Computed values

Crystal, Space group, System, Method, Result, experiment
BaGe, Cmcm, uniaxial strain ε = +2% along [100], PBE, atomic volume 34 Å^3/atom, unstrained BaGe (Cmcm): volume 32.45 Å³/atom (diffraction)
In2YAlN4, P3m1, -, HSE06@PBE, calculated smallest valence-to-conduction band gap at the same k-point 1.780 eV, -
hexagonal diamond Si, -, -, PBEsol, atomic volume 20 Å^3/atom, "Si (Fd-3m): volume 20.02 Å³/atom (298 K, diffraction)"
LaScO₃, R-3c, -, r2SCAN, electron band mass 1.20 m_e, -